DFT results

## rock salt niobium carbide
DFT (r2SCAN) results
remark: without LO-TO splitting
maximum zone-center phonon frequency (no LO-TO splitting): 511 1/cm
experiment: zone-centre TO phonon 17 THz (zone-centre optical mode, TO and LO not distinguished)

## Ga3PAs2 [Cm], +2% uniaxial strain along [010], other dimensions held
HSE06@PBE results
computed smallest direct gap: 1.133 eV

## CaMg9Co2 [P6/mmm, No. 191], [1-100] axis strained uniaxially by +1.6%
DFT (PBE) results
mean density of states in a window of roughly ±0.4 eV centred on E_F: 0.777 states/eV per atom
strain energy per atom: 0.960 meV per atom
uniaxial stress (tension positive): 0.562 GPa

## ordered Si0.5Ge0.5 [P63/mmc, No. 194]
MACE-MPA-0 (machine-learned potential) results
volume per atom: 18.4 Å³ per atom

## LiAgSe [P21, No. 4], +1.5% biaxial (001) strain at constant perpendicular cell length
PBEsol+D3 results
computed band gap: 0.00 eV

## Pb3CdS4 [Pmmm, No. 47], +2% biaxial (001) strain at constant perpendicular cell length
revPBE results
strain energy per atom: 7.034 meV per atom
average in-plane normal stress (+ tensile, − compressive): 2.158 GPa

## Sc2In3GaN6 [P4mm, No. 99], [001] axis strained uniaxially by -1.2%
DFT (PBE) results
average lateral strain: 0.387 %

## W3VS7Se [P3m1, No. 156], biaxial ε_∥ = +2.4%, (0001) plane
PBE+D3(BJ) results
strain perpendicular to the (0001) plane: -0.739 %

## W2SiN [P4/mmm]
PET-OMat-S (machine-learned potential) results
remark: without LO-TO splitting
maximum zone-center phonon frequency (no LO-TO splitting): 500 1/cm

## VBi2CrO6 [C2/c, No. 15]
PBE+U results
volume per atom: 12.7 Å³ per atom

## GePbCSn [P-4m2, No. 115]
PET-OMat-S (machine-learned potential) results
G_H: 24.95 GPa
modulus of elasticity (Hill average): 65.53 GPa
C11: 91.09 GPa
C12: 38.19 GPa
C13: 47.68 GPa
C33: 77.33 GPa

## TeMoO6 [P4/mmm]
PW91+U results
remark: doubtful
mean density of states in a window of roughly ±0.2 eV centred on E_F: 0.060 states/eV per atom

## rutile hafnium oxide, biaxial ε_∥ = +0.8%, (001) plane
rSCAN results
volume per atom: 12.5 Å³ per atom
experiment: unstrained HfO2 (P21/c): volume 11.53 Å³/atom (diffraction)

## ordered Zn0.5Hg0.5Te [R3m, No. 160], biaxial ε_∥ = +1%, (0001) plane
r²SCAN+SOC results
volume per atom: 32.2 Å³ per atom

## LaGdV2O8 [I-4m2], on the lattice of GdErV2O8
DFT (PBE) results
max. atomic spin moment m_s: 6.812 Bohr magnetons

## ordered Sn0.25Si0.25Ge0.5 [P3m1, No. 156], biaxial ε_∥ = +0.8%, (0001) plane
PET-OMat-S (machine-learned potential) results
volume per atom: 26.1 Å³ per atom

## ordered Hf0.25Zr0.75O2 [P-42m, No. 111]
PBE0@PBE results
computed smallest direct gap: 6.988 eV

## fcc cadmium
AM05 results
mean density of states in a window of roughly ±0.2 eV centred on E_F: 0.373 states/eV per atom
C11: 94.28 GPa
C12: 49.75 GPa
C44: 2.88 GPa

## CdHgBr4, sheet
PBE+D3 results
electron affinity (EA): 4.93 eV

## zinc blende magnesium oxide
DFT (r2SCAN) results
bulk modulus B_0: 129 GPa
experiment: MgO (phase not stated): bulk modulus 164.6 GPa (single crystal, 73 K, from single-crystal elastic constants)

## SiO2 [P41212], at 4 GPa
non-SCC DFTB (tight binding) results
volume per atom: 10.9 Å³ per atom
experiment: SiO2 (P41212) at ambient pressure: volume 14.11 Å³/atom (10 K, diffraction)

## ordered GaAs0.25Sb0.75 [Cm, No. 8], at a pressure of 0.5 GPa
DFT (PBEsol) results
computed band gap: 0.00 eV
experiment: GaAs0.25Sb0.75 (alloy, F-43m) at ambient pressure: band gap 0.68 eV (polycrystal, 300 K, optical)

## ordered AlTe0.5Se0.5 [P-6m2, No. 187], +3% shear deformation between [11-20] and [0001]
r²SCAN+D4 results
remark: doubtful
conduction-band effective mass: 0.48 m₀

## HfNbCN [R3m, No. 160], biaxial ε_∥ = +1.5%, (0001) plane
DFT (PBEsol) results
mean density of states in a window of roughly ±0.2 eV centred on E_F: 0.339 states/eV per atom
average Fermi velocity: 6.656 10⁵ m/s
strain energy per atom: 8.320 meV per atom
average in-plane normal stress (+ tensile, − compressive): 7.952 GPa

## BaIn2P2 [P63/mmc, No. 194]
RPBE results
G_H: 28.47 GPa
modulus of elasticity (Hill average): 69.85 GPa
C11: 81.87 GPa
C12: 22.11 GPa
C13: 22.08 GPa
C33: 87.08 GPa

## Hg2AsI [R3m, No. 160]
r²SCAN+D3(BJ) results
remark: doubtful: it includes the strain energy of another functional's geometry
enthalpy of formation: -0.16 eV atom⁻¹

## HfWO5 [I4mm, No. 107]
PW91 results
volume per atom: 19.6 Å³ per atom

## InB3N4 [Imm2]
PET-MAD-S 1.6 (machine-learned potential) results
remark: doubtful: it includes the strain energy of another functional's geometry
enthalpy of formation: -0.48 eV atom⁻¹

## K4ZnP2 [C2221, No. 20], biaxial ε_∥ = +1.5%, (001) plane
DFT (PBEsol) results
conduction-band effective mass: 0.24 m₀

## WVMo2O8 [Pmmm, No. 47]
DFT (PBE) results
enthalpy of formation: -1.99 eV atom⁻¹

## HfSnO4 [P-4m2]
GW (G₀W₀@LDA) results
computed band gap: 3.37 eV

## manganese disulfide (MnS2) [Pnnm, No. 58], biaxial ε_∥ = +4.5%, (001) plane
DFT (PBE) results
max. atomic spin moment m_s: 1.629 Bohr magnetons
strain energy per atom: 43.91 meV per atom
average in-plane normal stress (+ tensile, − compressive): 9.560 GPa
experiment: unstrained MnS2 (pyrite, Pa-3): ordered moment 5 μB (for Mn)